r²SCAN+D3(BJ) predicts that Al3PAs2 (I-4m2) has a volume of 21.8 A^3/atom.
HSE06 predicts that Sr2ZrNbO6 (No. 12) has a volume of 13.4 A^3/atom.
PBEsol gives BaZrN2 (R-3m) a volume of 15.5 A^3/atom.
PBEsol predicts that Mn5FePt2Ni8 (No. 2) has a volume of 11.7 A^3/atom.
GFN1-xTB (tight binding) predicts that In4NP2As (Pmm2) (Pmm2 order with 29% unlike pairs) has a volume of 24.1 A^3/atom.
HSE06 predicts that CuAgAl2Te4 (No. 1) (under biaxial strain of +3% in the (001) plane) has a volume of 30.5 A^3/atom.
When GaP (F-43m) is measured, the volume is 20.24 Å³/atom (diffraction). PBEsol gives rock-salt GaP (No. 225) a volume of 16.5 A^3/atom.
Experiment gives NbCl4 (C2/m) a volume of 24.57 Å³/atom (diffraction). rev-vdW-DF2 predicts that NbCl4 (No. 12) has a volume of 24.1 A^3/atom.
Measurements on unstrained MoSi2 (I4/mmm) find a volume of 13.42 Å³/atom (diffraction). PBEsol gives beta-MoSi2 (under uniaxial strain of +1.5% in the [0001] direction) a volume of 13.3 A^3/atom.
r²SCAN+rVV10 gives TaVCo (No. 125) a volume of 13.8 A^3/atom.
r²SCAN gives HfTiNbPb (P4mm) a volume of 20.1 A^3/atom.
PBEsol gives BaPbTi2O6 (No. 38) (at a pressure of 20 GPa) a volume of 11.2 A^3/atom.
Measurements on UGa3 (Pm-3m) find a volume of 19.16 Å³/atom (diffraction). HISS gives UGa3 (Pm-3m) a volume of 19.4 A^3/atom.
PBEsol predicts that Cd2HgZnSe4 (No. 44) has a volume of 26.9 A^3/atom.
PET-MAD-S 1.6 (machine-learned potential) gives Mg4Hg2STe5 (No. 156) (at a pressure of 2 GPa) a volume of 24.9 A^3/atom.
TM gives α-ThSi2-type LaSi2 (No. 141) a volume of 21.0 A^3/atom.
PET-MAD-S 1.6 (machine-learned potential) predicts that Ti3MoSi4 (No. 47) (under biaxial strain of +3% in the (001) plane) has a volume of 14.9 A^3/atom.
MEAM (force field) gives Pt3Al (No. 221) a volume of 14.5 A^3/atom.
r²SCAN gives Cu2SnSiBr12 (No. 2) a volume of 30.8 A^3/atom.
MACE-MPA-0 (machine-learned potential) gives RbYbSe2 (No. 166) (under biaxial strain of +0.5% in the (0001) plane) (remark: doubtful: it relaxed to a cell whose proportions differ from the given one's by over 8%) a volume of 33.3 A^3/atom.
PBEsol gives Co3Al2 (No. 166) (under uniaxial strain of +1.6% in the [0001] direction) a volume of 12.5 A^3/atom.
MS-PBEl predicts that Pd4Au5 (No. 12) has a volume of 16.0 A^3/atom.
r²SCAN gives In3GaNAs3 (R3m) (at 4 GPa) a volume of 22.8 A^3/atom.
r²SCAN gives Cu6InSn (No. 187) a volume of 14.0 A^3/atom.
optPBE-vdW gives FeNiAg2 (No. 99) a volume of 14.9 A^3/atom.
Experimentally, ZnV2O4 (Fd-3m) has a volume of 10.62 Å³/atom (diffraction). PET-OMat-S (machine-learned potential) gives ZnV2O4 (No. 141) a volume of 11.2 A^3/atom.
r²SCAN gives Ga3AlN3P (R3m) (-0.5% biaxial strain in the (0001) plane) a volume of 13.1 A^3/atom.
r²SCAN predicts that LaHfNO2 (No. 51) has a volume of 14.0 A^3/atom.
In the lab, Sc6WO12 (R-3) shows a volume of 11.66 Å³/atom (diffraction). PET-OMAD-S (machine-learned potential) gives Sc6WO12 (No. 148) a volume of 11.2 A^3/atom.
PBEsol gives PdHg2 (No. 12) a volume of 18.8 A^3/atom.
r²SCAN predicts that Sr2Mo2CP2 (No. 12) (under biaxial strain of +2% in the (100) plane) has a volume of 20.6 A^3/atom.
When unstrained Si (Fd-3m) is measured, the volume is 20.02 Å³/atom (298 K, diffraction). HSE06 predicts that Si (C2/m) (+1.2% biaxial strain in the (010) plane) has a volume of 21.3 A^3/atom.